First-principles data

compound; symmetry; system; method; remark; top zone-centre optical mode [cm-1]; experimental value
tetragonal Hf₂PdSb₃; P4̄m2, tetragonal; -; DFT-PBEsol; without LO-TO splitting; 181; -
trigonal CaScAu₂Ga₂; P3̄m1, trigonal; P = 8 GPa; PET-OMAD-S (machine-learned potential); without LO-TO splitting; 263; -
orthorhombic SrYAuSTe₂; Cmcm, orthorhombic; -; DFT (r2SCAN); without LO-TO splitting; 215; -
rhombohedral SrMgS₂O₈; R3̄, rhombohedral; -; hybrid DFT (HSE06); without LO-TO splitting; 1204; -
monoclinic ordered WSe₀.₂₅Te₁.₇₅; Cm, monoclinic; +0.8% uniaxial deformation along [001]; r²SCAN+rVV10; without LO-TO splitting; 263; -
trigonal InGeBiS; P3m1, trigonal; -; PET-OMAD-S+D3(BJ) (machine-learned potential); without LO-TO splitting; 261; -
In4P2AsSb; P3m1; at 2 GPa; GFN1-xTB (tight binding); without LO-TO splitting; 354; -
cubic PtCu; Pm3̄m, cubic; -; DFT (LDA); without LO-TO splitting; 226; -
cubic Rh₃Ir; Pm3̄m, cubic; -; HISS; without LO-TO splitting; 243; -
trigonal Bi₄Sb₂S₃; P3̄m1, trigonal; -; r²SCAN+D3(BJ); without LO-TO splitting; 224; -
hexagonal MgV₄AlC₂; P6̄m2, hexagonal; -; DFT-PBEsol; without LO-TO splitting; 724; -
orthorhombic YCoSn₂; Cmcm, orthorhombic; -; DFT (r2SCAN); without LO-TO splitting; 205; -
vacancy-ordered double perovskite Rb₂SnCl₆; -; -; DFT (r2SCAN); without LO-TO splitting; 308; highest zone-centre phonon = 318 cm⁻¹ (at room temperature, by Raman spectroscopy, on small crystals)
CuPtB2; I-4m2; at 4.5 GPa; DFT-PBEsol; without LO-TO splitting; 998; -
tetragonal SrCuGe₃; I4mm, tetragonal; -; MACE-MPA-0 (machine-learned potential); without LO-TO splitting; 178; -
KRbLaYTe4; P2/m; -0.8% biaxial strain in the (001) plane; hybrid DFT (HSE06); without LO-TO splitting; 168; -
monoclinic ordered Mg₀.₅Hg₀.₅S; C2/m, monoclinic; -; MACE-MPA-0 (machine-learned potential); without LO-TO splitting; 348; -
orthorhombic PtSnS; Pca2₁, orthorhombic; -; DFT-PBEsol; without LO-TO splitting; 328; -
AgAlTe2; I-42d; -; optB86b-vdW; without LO-TO splitting; 308; -
TiZr4Zn3; P4/mmm; -; DFT-PBEsol; without LO-TO splitting; 250; -
InAl4Sb5; I-4m2; -; MACE-MPA-0 (machine-learned potential); without LO-TO splitting; 289; -
hexagonal PbTe; P6₃/mmc, hexagonal; +1.6% axial strain along [112̄0] at fixed cross-section; DFT (LDA); without LO-TO splitting; 109; unstrained PbTe (rocksalt, Fm-3m): highest zone-centre phonon = 31.46 cm⁻¹ (296 K, inelastic neutron scattering)
hexagonal N; P6₃/mmc, hexagonal; P = 0.5 GPa; rev-vdW-DF2; without LO-TO splitting; 2344; N2 (Pa-3) at ambient pressure: highest zone-centre phonon = 2328 cm⁻¹ (Raman)
tetragonal Ba₄Hf₃SnO₁₂; P4/mmm, tetragonal; -; MACE-MPA-0 (machine-learned potential); without LO-TO splitting; 714; -